First-principles data

SnPbO3 (#99) | rev-vdW-DF2 | average volume per atom 14.0 Å³/atom; vs observed: SnPbO3 (Fd-3m): volume 15.39 Å³/atom (diffraction)
Pb3La5 (#193) | DFT (r2SCAN) | a 9.585 angstrom | c 7.134 angstrom | calculated density 7.699 g/cm3 | mean nearest-neighbour distance 3.329 angstrom
δ2-MoN, under biaxial strain of -2.4% in the (10-10) plane, other dimensions fixed | DFT (PBEsol) (remark: doubtful) | energy difference ΔE with respect to the unstrained lattice 36.70 meV/atom
ScNa3F6 (#225) | DFT (r2SCAN) | average volume per atom 14.2 Å³/atom; vs observed: ScNa3F6 (P21/c): volume 13.20 Å³/atom (diffraction)
LuBa2Cu3O6 (P4/mmm) | PW91 (remark: doubtful) | average DOS within approximately ±0.4 eV of the Fermi level 0.269 states/eV per atom
CrLa2O6 (#121), under biaxial strain of -1.5% in the (001) plane, other dimensions fixed | WC | electron band mass 1.30 m0
CuNi4Co3 (#99) | EAM (force field) | average volume per atom 11.1 Å³/atom
Zn2CdMg3O6 (#8) | mBJ | calculated lowest direct bandgap 3.332 eV
Hf4C3N (#221) | DFT (r2SCAN) | formation energy -1.45 eV/atom
Zr2GeSiO8 (#82), under biaxial strain of -1% in the (001) plane | HSE06@PBE | calculated lowest direct bandgap 6.538 eV
SnMn4SiO8 (#119) | PBE+U | calculated Eg sampled on the k-grid (possibly larger than the full-zone gap, set to 0 when less than 0.1 eV) 0.94 eV
HfSmSi (#139), at p = 3 GPa | DFT (PBE) | volumetric strain -4.164 %
TiSi3O8 (#156) | r2SCAN+rVV10 | formation energy -3.02 eV/atom
Ga2InLuO6 (#164) | SevenNet-0+D3(BJ) (machine-learned potential) | formation energy -2.36 eV/atom
MgMn6Sn6 (P6/mmm), no spin | DFT (PBEsol) | energy referenced to the solution from a ferromagnetic initial guess 405.5 meV per Mn atom
MgCuS2 (#115) | PET-OMat-S (machine-learned potential) | single-crystal elastic constant C44 13.98 GPa | Poisson's ratio (Voigt–Reuss–Hill average) 0.419 | isotropic aggregate VP 5.095 km/s | vt (polycrystal) 1.900 km/s | Debye temperature from elastic wave velocities 235.0 K